tetragonal CdS (P4_2/mnm, No. 136), uniaxial [110] strain of -3.6% by GW (G₀W₀@HSE06) => calculated Eg^dir 2.491 eV [expt.: unstrained CdS (P63mc): band gap 2.4 eV (bulk)]
monoclinic RbNaMgO2 (C2/c, No. 15), (001) in-plane biaxial strain of +3% by r2SCAN => minimum optical phonon frequency ω_min at the Γ point (imaginary modes negative) 51.37 cm⁻¹, ε∞ (isotropic average) 2.824, directionally averaged long-wavelength refractive index 1.680
stannite-type CuZn2InS4, uniaxial [110] strain of +1.6% by PBEsol => volume 20.1 Å^3/atom
tetragonal La2PtGa (P4/mmm, No. 123) by PET-OMat-S (machine-learned potential) => Hill shear modulus 20.24 GPa, VRH-averaged elastic modulus E 54.75 GPa, elastic stiffness c11 103.6 GPa, elastic stiffness c12 53.34 GPa, elastic stiffness c13 45.60 GPa, elastic stiffness c33 73.62 GPa
TiPtGe (P-62m) by PET-MAD-S 1.6 (machine-learned potential) => Hill shear modulus 53.15 GPa, VRH-averaged elastic modulus E 144.2 GPa, elastic stiffness c11 246.1 GPa, elastic stiffness c12 137.3 GPa, elastic stiffness c13 135.2 GPa, elastic stiffness c33 204.6 GPa
hexagonal Hf4AuC2As (P-6m2, No. 187) by HSE06 => volume 16.1 Å^3/atom
hexagonal Mg3Zr (P-6m2, No. 187) by r2SCAN => electron-phonon resistivity at 300 K 23.1 μΩ cm
Heusler ZrPd2Al (Fm-3m, No. 225), +3% equibiaxial strain in (001), other strain components zero by MACE-MPA-0 (machine-learned potential) => E_strain 24.62 meV atom⁻¹, direction-averaged in-plane stress σip (positive for tension) 7.255 GPa
monoclinic YScLu4Ta2O14 (C2/m, No. 12) by PBEsol => directionally averaged hole effective mass (harmonic mean) 1.692 m0, Hill shear modulus 93.54 GPa, VRH-averaged elastic modulus E 238.6 GPa, highest phonon frequency at q = 0 for the cell used in the calculation 893.6 cm⁻¹, polycrystalline Poisson's ratio ν (Hill average) 0.275, longitudinal acoustic velocity (polycrystalline average) 5.903 km/s
BaNi2P2 (I4/mmm), at 3 GPa by r2SCAN => volume strain εV -3.358 %
tetragonal K2Li2SeTe (P4mm, No. 99), uniaxial [110] strain of -1.2% by HSE06 => calculated bandgap 3.23 eV
monoclinic Cu2SiS3 (Cc), +3.6% shear strain between [010] and [100] by PBEsol+D3(BJ) => calculated bandgap 1.19 eV [expt.: unstrained Cu2SiS3 (Cc): band gap 2.56 eV (powder)]
rhombohedral Ca2Zn3SSe4 (R3m, No. 160) by M06-SX => calculated bandgap 2.53 eV
trigonal CdZn5S4Te2 (P3m1, No. 156), in the unit cell of MgZn5S4Te2 by HSE12s => calculated bandgap 0.51 eV
trigonal Pt3TeS3Se2 (P3m1, No. 156) by r2SCAN+rVV10+SOC => density of states within about 0.2 eV of the Fermi energy 0.114 states/eV per atom
tetragonal MgBeSi2As4 (I-4, No. 82) by PBEsol => calculated Eg^dir 1.050 eV
CaPtWO6 (P312) by r2SCAN => static k value 15.0
monoclinic HfVSi2O7 (C2, No. 5) by PBEsol (remark: without LO-TO splitting) => ω_max(Γ) 1168 cm⁻¹
epsilon-Ti2N (P42/mnm) by r2SCAN => volume 12.3 Å^3/atom [expt.: volume 12.37 Å³/atom (diffraction)]
AgAl3As2Te2 (P-4m2) by PBEsol+D3(BJ) (remark: doubtful) => static k value 11.2
Pt2InF8 (C2/m) by HISS => density of states within about 0.4 eV of the Fermi energy 0.167 states/eV per atom
NaLi3Sr2Se4 (Cm) by PBEsol => longitudinal acoustic velocity (polycrystalline average) 4.276 km/s, S-wave velocity of the polycrystalline material 2.487 km/s, θD from the mean sound velocity 285.5 K
rhombohedral BiFeO3 by PBEsol+SOC => net spin moment 0.00 μ_B/atom [expt.: BiFeO3 (perovskite): saturation moment per atom 0.01 μB (in a saturating field, 5 K, weak ferromagnetism of canted antiferromagnet, epitaxial film, SQUID magnetometry)]
Al3GaO4 (P1), -1.2% uniaxial strain along [001] by HSE06 => calculated bandgap 3.42 eV
tetragonal Zn2GeSiSb4 (I-4, No. 82) by MACE-MPA-0 (machine-learned potential) => volume 28.9 Å^3/atom
rhombohedral Sr2CuSi (R3m, No. 160) by HSE06 => calculated bandgap 0.00 eV
monoclinic Ca4Zn2SbAsBi2 (Cm, No. 8) by PBE0 => calculated Eg^dir 1.347 eV
rhombohedral InAl3AsSb3 (R3m, No. 160) by LDA => volume 28.0 Å^3/atom
tetragonal RbMgAgTe2 (I-4m2, No. 119) by LC-ωPBE => calculated bandgap 6.84 eV
tetragonal Ru3Co2Al5 (P4/mmm, No. 123) by r2SCAN => electron-phonon resistivity at 300 K 10.5 μΩ cm
cubic YAlF6 (Fm-3m, No. 225) by HSE06 => volume 15.7 Å^3/atom
hexagonal ZrNbRuN3 (P6_322, No. 182) by HISS => volume 10.8 Å^3/atom